Task: estimate the r²SCAN+D3(BJ) result for ZnTe.
Answer: computed bandgap energy 1.96 eV
As measured, ZnTe (F-43m) has a band gap of 2.39 eV (2 K).

Q: What does optB88-vdW give for ZnAg2Sc [Fm-3m, #225]?
A: The volume is 17.7 A^3/atom.

Q: What does rVV10 give for Hf3SSe4Te [P3m1, #156] (-1% strain applied along the [11-20] axis)?
A: The electronic DOS in a window of about ±0.2 eV centered on the Fermi energy is 0.200 states/eV per atom, the strain energy Es is 0.840 meV atom⁻¹ and the longitudinal stress in uniaxial tension (+) or compression (−) is -0.927 GPa.

Q: What does HSE03+SOC give for AuSr2LiO4 [P4/mmm, #123]?
A: The Debye characteristic temperature from elastic data is 368.9 K.

Q: What does Stillinger-Weber (force field) give for Cd2Zn2STe3 [C2, #5]?
A: The volume is 28.6 A^3/atom.

Q: What does GGA-PBEsol give for CdPb3Se4 [C2/m, #12] (-2.25% equibiaxial strain in (010), other strain components zero) (remark: doubtful)?
A: The static dielectric constant ε0 is 68.6.

Q: What does r²SCAN give for ThTeF2 [Pmmn, #59]?
A: The volume is 19.5 A^3/atom.

Q: What does HSEsol give for Al2Mn3Fe [P4/mmm, #123]?
A: The magnetic moment is 2.34 μB per atom.

Task: estimate the LDA result for Ir2GdSi2 [I4/mmm, #139] (biaxial ε∥ = +2%, (001) plane).
Answer: magnetic moment 0.00 μB per atom

Q: What does EV93 give for SrBaSbF [P4/nmm, #129]?
A: The conduction-band effective mass is 1.11 m0.

Task: estimate the MACE-MPA-0 (machine-learned potential) result for Al2NiMo [Fm-3m, #225] (biaxial ε∥ = +1%, (001) plane) (remark: without LO-TO splitting).
Answer: top zone-centre optical mode 326 cm⁻¹

Task: estimate the GGA-PBEsol result for CoFe2 [I4/mmm, #139] (at 8 GPa).
Answer: frequency of the lowest Γ-point optical mode (negative values denote imaginary frequencies) 260.1 cm⁻¹